According to PBEsol, YbBiO4 (P2/c) has an energy to promote an f electron to empty band states (Hubbard-I limit) of 5.3 eV.
At the r2SCAN level, CaMgMo2N4 (P-3m1) shows a total magnetic moment per atom of 0.00 μ_B/atom.
According to r²SCAN+U, Mg2MnO3 (Cmc2_1) has a volume per atom of 12.3 Å³ per atom.
According to HSE06, TlBaBO3 (P-3m1) has a calculated E_gap of 3.08 eV.
According to r²SCAN+U, LiZnNiF6 (Cmmm) has a density of 4.24 g cm⁻³.
According to r2SCAN, CsTaCl6 (C2/c) has an electronic dielectric permittivity εel (r2SCAN meta-GGA) of 3.32.
According to HSE06, Y2MgSe4 spinel has a calculated E_gap of 2.17 eV.
According to HSE06, Rb2CaPbBr6 (P4/m) has a calculated Eg^dir of 3.59 eV.
At the DD-r²SCANH level, KOCN (R3m) shows a calculated E_gap of 8.67 eV.
At the PBE level, Ta4WNi2Os (Pmma) shows a calculated E_gap of 0.00 eV.
At the r²SCAN+rVV10, averaged at 300 K level, LiMnP (Fddd) shows an average hole effective mass of 1.16 mₑ.
Experimentally, NaAlSi3O8 (P-1) has a volume of 12.77 Å³/atom (diffraction). At the r2SCAN level, NaAlSi3O8 (P2) shows a volume per atom of 14.0 Å³ per atom.
At the r2SCAN level, NaVO2 (R-3m) shows a density of 4.27 g cm⁻³.
According to rev-vdW-DF2, Ag2SeCl6 (R-3) has a total magnetic moment per atom of 0.00 μ_B/atom.
At the PBE level, BaTiS3 (Cmc2_1) shows a density of 3.99 g cm⁻³, a decomposition energy ΔEd (compound minus competing phases) of -7 meV atom⁻¹, an energy of cohesion of 4.96 eV atom⁻¹ and a D(EF) of 0.01 per eV per atom.
According to r2SCAN, LiPaF6 (Fm-3m) has a calculated E_gap of 4.95 eV.
At the r2SCAN level, alpha-TiNBr (Pmmn) shows an enthalpy of formation of -1.62 eV atom⁻¹.
At the r2SCAN level, MnPt2Cu (P4/mmm) shows a density of 15.02 g cm⁻³, a decomposition energy ΔEd (compound minus competing phases) of 19 meV atom⁻¹, an energy of cohesion of 5.09 eV atom⁻¹ and a D(EF) of 0.34 per eV per atom.
At the r²SCAN+rVV10 level, Ni5PbGeBi (I4mm) shows a total magnetic moment per atom of 0.04 μ_B/atom.
According to r2SCAN, Li5Mg3Pt8 (Pm-3m) has an enthalpy of formation of -0.67 eV atom⁻¹.
At the PBE level, K2FeCl6 (Fm-3m) shows a volume per atom of 26.7 Å³ per atom.
At the r²SCAN+U level, LaMn7O12 (C2/m) shows an enthalpy of formation of -2.27 eV atom⁻¹.
According to r²SCAN+D3, K3Bi3O8 (P-3) has a calculated E_gap of 0.65 eV.
In the lab, GeTe (distorted rock salt, R3m) shows a band gap of 0.6 eV. At the HSE06 level, GeTe (P6_3/mmc) shows a calculated E_gap of 0.00 eV.